WMoC (P3m1) was studied in DFT (r2SCAN), where its ΔE_f equals 0.0 eV per atom.
Within DFT (r2SCAN), TaNbMo2 (P2/m) is found to have a ΔE_f of -0.1 eV per atom.
MgGeN₂ (P3m1) was studied in DFT (PBEsol) (remark: doubtful), where its ΔE_f equals -0.5 eV per atom.
Within PET-OMAD-S (machine-learned potential), WTa (P4/nmm) is found to have a ΔE_f of -0.1 eV per atom.
Within DFT (PBEsol), rock-salt KF is found to have a ΔE_f of -2.7 eV per atom. Experimentally, it has a formation enthalpy of -568.6 kJ/mol (298 K).
Within PET-OMAD-S (machine-learned potential), chalcopyrite TlCuS₂ is found to have a ΔE_f of -0.3 eV per atom. Experimentally, it has a formation enthalpy of -93.59 kJ/mol (298 K, EMF with Cu4RbCl3I2 solid electrolyte).
TiMoC₂ (R3̄m) was studied in PET-MAD-S 1.6 (machine-learned potential), where its ΔE_f equals -0.5 eV per atom.
Within DFT (LDA), Al₂PN (R3m) is found to have a ΔE_f of -0.8 eV per atom.
defect chalcopyrite In₂CdTe₄ (I4̄) was studied in DFT (LDA), where its ΔE_f equals -0.3 eV per atom.
Al₃Ru₂ (I4/mmm) was studied in DFT (PBE), where its ΔE_f equals -0.7 eV per atom.
LiGaS2 (I-42d) was studied in DFT (PBEsol), where its ΔE_f equals -1.0 eV per atom.
Within DFT (r2SCAN), VSe (P6₃/mmc) (remark: not the ground state; doubtful) is found to have a ΔE_f of -0.9 eV per atom.
Within DFT (PBEsol), Li₂NaAs (Fm3̄m) is found to have a ΔE_f of -0.6 eV per atom.
Ru₃Al₂Ti (P4/mmm) was studied in MACE-MPA-0 (machine-learned potential), where its ΔE_f equals -0.7 eV per atom.
ordered K₀.₂₅Li₀.₇₅Br (Pm3̄m) was studied in DFT (PBE), where its ΔE_f equals -1.5 eV per atom.
Within rev-vdW-DF2, VTaGe (P3m1) (remark: doubtful: it includes the strain energy of another functional's geometry) is found to have a ΔE_f of 0.1 eV per atom.